Simulation summary

- AuPClF3 [No. 11]: r2SCAN+D4 volume 18.5 Å³ per atom [expt.: AuPClF3 (Pnma): volume = 19.26 Å³/atom (diffraction)]
- LiBO2 [R-3m]: r2SCAN net magnetic moment 0.00 μB per atom